DFT results

compound	symmetry	theory	remark	result	experimental value
USi3 (uranium trisilicide)	#221	OFR2	-	spin moment at the U site 0.00 μB	-
LaB4 (lanthanum tetraboride)	#127	r2SCANh	-	ΔHf -0.64 eV atom⁻¹	-
barite-type lead sulphate	-	PBE+D3	D3 may have made this false	cell volume per atom 13.8 A^3/atom	-
hafnium indium carbide MAX phase	-	r2SCAN+rVV10, corrected for spin-orbit coupling	-	ΔHf -0.84 eV atom⁻¹	-
orthorhombic gadolinium ferrite	-	HSE06	in its own antiferromagnetic order	total magnetic moment per atom 0.00 Bohr magnetons per atom	saturation moment per atom 0.0098 μB (orthoferrite, in a saturating field, weak ferromagnetic moment of canted antiferromagnet)
alpha-rhodium sesquioxide	-	vdW-DF2	-	cell parameter a 5.319 Å; lattice constant c 14.272 Å	a = 5.11, c = 13.82 Å (corundum type)
Cd4As2Br3	#205	PBE	-	cell parameter a 12.943 Å	a = 12.625 Å (150 K, diffraction)
RbPb2Cl5	#14	revPBE	-	cell volume per atom 38.5 A^3/atom	-